Calculated properties

| Compound | Space group | Case | Method | Remark | Result | expt. |
|---|---|---|---|---|---|---|
| AgHfNbO5 | C2/c | on the lattice of AgHfVO5 | evGW@r²SCAN | - | theoretical band gap 4.3 eV | - |
| Mg2HfZrN4 | P2/m, monoclinic | - | PBEsol | doubtful | CBM effective mass 0.33 m_0 | - |
| In2AlNSb2 | P3m1, trigonal | under an applied pressure of 2 GPa | PBEsol | doubtful: the result may have an error that comes from the set-up or the analysis | resistivity ρ at 300 K 124 μΩ·cm | - |
| trilithium niobate (Li3NbO4) | I4/mmm, tetragonal | +1.5% (110) biaxial strain | PET-OMat-S+D3(BJ) (machine-learned potential) | - | cell volume per atom 9 Å^3/atom | unstrained Li3NbO4 (C2/m): volume = 9.39 Å³/atom (20 K, diffraction) |
| GaBNAs | P-6m2, hexagonal | under an applied pressure of 2 GPa | rev-vdW-DF2 | - | cell volume per atom 15 Å^3/atom | - |
| BeO | P42/mnm | +4.5% uniaxial strain along [100], other dimensions held | r²SCAN | - | softest optical mode frequency at q = 0 (negative if unstable) 204.3 cm^-1; ⟨ε∞⟩ 2.886; static refractive index n(0) averaged over directions 1.699 | unstrained BeO (alpha, P63mc): electronic permittivity = 3 (300 K, approximate); unstrained BeO (bromellite (wurtzite type), P63mc): refractive index = 1.719 (at 589 nm) |
| ZnVF6 | P312, trigonal | - | PBEsol | - | ΔEf -2.6 eV/atom | - |
| Ti3In | I4/mmm, tetragonal | +2% [001] uniaxial strain | r²SCAN | - | lattice parameter a 4.029 Å; lattice parameter c 8.946 Å; volumetric mass density 5.911 g/cm^3; mean nearest-neighbor separation 2.849 Å; minimum first-shell distance around Ti 2.849 Å; distance from titanium to the furthest atom in its first coordination sphere 3.010 Å | - |
| Mg3Hf2ZrIr3In3 | Imm2, orthorhombic | - | MACE-MPA-0+D3(BJ) (machine-learned potential) | - | cell volume per atom 17 Å^3/atom | - |
| ScNb2Al | P4/mmm, tetragonal | - | BEEF-vdW | doubtful: the average over energy may be far from the value at the Fermi level itself, and can even change the other way | density of states within about 0.2 eV of the Fermi energy 0.784 states/eV per atom | - |
| ZrNbCu2Si4 | P4mm, tetragonal | - | r²SCAN | - | volumetric mass density 5.982 g/cm^3; mean nearest-neighbor separation 2.509 Å; lattice parameter a 3.624 Å; lattice parameter c 8.953 Å; average Zr-site bond length (12 nearest neighbors) 2.858 Å | - |
| CdHg2Zn3Te6 | Pmm2 | - | PBEsol | - | S-wave velocity of the polycrystalline material 1.655 km/s; Debye temperature ΘD from the average sound velocity 175.8 K | - |
| Sr2Cd3O5 | Immm, orthorhombic | - | HISS | - | cell volume per atom 15 Å^3/atom | - |
| La2YGa | P4/mmm | - | PET-OMAD-S (machine-learned potential) | - | cell volume per atom 27 Å^3/atom | - |
| Ni2Sn | Pmmn, orthorhombic | - | AM05 | - | density of states within about 0.2 eV of the Fermi energy 0.481 states/eV per atom | - |
| AsCrF6 | R-3, rhombohedral | - | r²SCAN+rVV10 | - | magnetic moment 0.4 μ_B/atom | - |